Simulation summary

| Compound | Symmetry | Case | Theory | Remark | Result | lab value |
|---|---|---|---|---|---|---|
| AlCNb$_{2}$ MAX phase | #194 | Cd$_{\mathrm{Al}}$ center, sublattice concentration 1/8 | r2SCAN+SOC | - | density of states within about 0.4 eV of the Fermi level 0.364 states/eV per atom | - |
| As$_{2}$HfNi$_{7}$ (100) | #139 | 5.6 Å slab | HSE | - | work function 4.3 eV | - |
| Nb$_{12}$TaTi$_{2}$ | #87 | - | HSE | - | calculated band gap 0.0 eV | - |
| ordered MnFe$_{2}$Mg$_{0.5}$Zn$_{0.5}$N | #139 | - | r²SCAN | - | net magnetic moment 1.6 μB/atom | - |
| LiRuSiTa | #216 | neutral Si$_{\mathrm{Ru}}$ center, cell size N$_{atoms}$ = 32 | HSE | doubtful: the moment doesn't fit the electron count, so bands are partly filled on this k-mesh | calculated gap between filled and empty levels 0.000 eV; net spin moment of the cell 3.5 μB; largest spin moment on one atom 0.447 μB | - |
| Co$_{4}$NbSc | #216 | - | PBEsol+DMFT | - | largest lasting moment of a d shell in the paramagnet 0.230 μB; largest instantaneous moment of a d shell 1.774 μB | - |
| Pt$_{8}$Ta (110) | #139 | 5.9 Å slab | HSE | doubtful: it includes the strain energy of another functional's geometry | surface energy 1.8 J/m2 | - |
| ordered Mg$_{0.5}$Zn$_{0.5}$Sc (110) | #99 | 8.9 Å slab | r2SCAN-L | - | work function 3.3 eV | - |
| Sc6Zn5Si | Cmmm | (010) surface, 14.0 Å film | GGA-PBEsol | - | density of states within about 0.2 eV of the Fermi level 0.931 states/eV per atom | - |
| Ir$_{3}$Mo$_{2}$PtW$_{2}$ | #25 | neutral v$_{\mathrm{Ir}}$ center (site 3 of 3), pure-element reservoirs, 32-atom supercell | HSE | doubtful: it includes the strain energy of another functional's geometry | formation energy 4.2 eV | - |
| GaN$_{2}$Y (11-20) | #156 | 5.3 Å slab | GGA-PBEsol | - | surface energy 1.1 J/m2 | - |
| ClO$_{2}$SbSr | #11 | - | r2SCAN+rVV10 | - | volume 21 Å³/atom | - |
| Ga3Al4P6As | R3m | Pb substituting for Ga (next to 4 P), 1 in 9 | HSE | doubtful | net spin moment of the cell 1 μB | - |
| AlBiTe$_{3}$ (010) | #11 | 4.1 Å slab | MS0 | - | ionization energy 5.6 eV | - |
| LaRhSi2 | P21/m | neutral La vacancy, 32-atom cell, from the pure elements | PET-MAD-S 1.6 (machine-learned potential) | - | formation energy 3.8 eV | - |
| AsCsNa$_{2}$ | #59 | Cd$_{\mathrm{Na}}$ center, sublattice concentration 1/16 | HISS | doubtful: the moment doesn't fit the electron count, so bands are partly filled on this k-mesh | calculated widest gap near the Fermi level 0.537 eV; calculated gap between filled and empty levels 0.000 eV; net spin moment of the cell 0.750 μB; largest spin moment on one atom 0.102 μB | - |
| ordered Hf$_{1.5}$Ti$_{0.5}$V$_{3}$Mo$_{2}$ | #8 | - | GGA-PBEsol | - | volume 15 Å³/atom | - |
| Cd$_{2}$Se$_{3}$Zn | #44 | Br$_{\mathrm{Se}}$ center (next to 2 Cd and 2 Zn), sublattice concentration 1/15 | HSE | doubtful: it includes the strain energy of another functional's geometry | substitution energy 1.2 eV | - |
| Ta4FePt | P4/mcc | - | GGA-PBEsol | - | lowest optical phonon at the zone centre (negative if imaginary) 80.52 cm⁻¹ | - |
| PdSrTe$_{3}$Zr | #11 | - | r²SCAN | - | calculated band gap 0.0 eV | - |
| Se$_{5}$Sn | #12 | 2D sheet, 4-layer-thick film | LDA | - | ionization energy 6.0 eV | - |
| AlPt$_{2}$ | #62 | - | LDA | - | formation energy -0.9 eV/atom | AlPt2 (Pmma): formation enthalpy -264 kJ/mol (quoted from the de Boer 1988 and Pretorius 1991 compilations) |
| FeNbRu$_{2}$ | #225 | - | GGA-PBEsol | - | density of states within about 0.4 eV of the Fermi level 0.747 states/eV per atom; spin polarisation near the Fermi level -24.32 %; largest spin moment on one atom 3.201 μB | - |
| Al$_{5}$RuTi | #123 | Co$_{\mathrm{Ru}}$ center, sublattice concentration 1/4 | AM05 | - | density of states within about 0.4 eV of the Fermi level 0.437 states/eV per atom | - |
| MoNb$_{2}$Zn (110) | #123 | 9.2 Å slab | GGA-PBEsol | - | density of states within about 0.2 eV of the Fermi level 0.803 states/eV per atom | - |
| tungstenite (tungsten disulfide) | #194 | Se$_{\mathrm{S}}$ center, sublattice concentration 1/16 | r2SCAN+rVV10 | - | substitution energy 0.6 eV | - |
| CGaMo$_{2}$ MAX phase | - | Ta$_{\mathrm{Mo}}$ center, sublattice concentration 1/16 | r²SCAN | - | substitution energy -0.9 eV | - |
| Al6BAs7 | R3m | Ga substituting for Al (site 2 of 6), 1 in 24 | HSE | - | calculated widest gap near the Fermi level 1.076 eV; calculated gap between filled and empty levels 1.076 eV | - |
| CuGeTa | #62 | - | r2SCAN+SOC | - | density of states within about 0.4 eV of the Fermi level 0.196 states/eV per atom | - |
| chromium selenide bromide | #59 | - | r2SCAN-L | - | hole mass (harmonic mean over directions) 0.171 m_e; largest spin moment on one atom 3.032 μB | - |
| Ge$_{3}$O$_{8}$V | #71 | - | r²SCAN | doubtful | mean electron effective mass 2.99 m_e | - |
| MgZn2S2Se | P3m1 | neutral Mg vacancy (next to 4 S), 48-atom cell | GGA-PBEsol | doubtful: the moment doesn't fit the electron count, so bands are partly filled on this k-mesh | net spin moment of the cell 1.556 μB; largest spin moment on one atom 0.218 μB | - |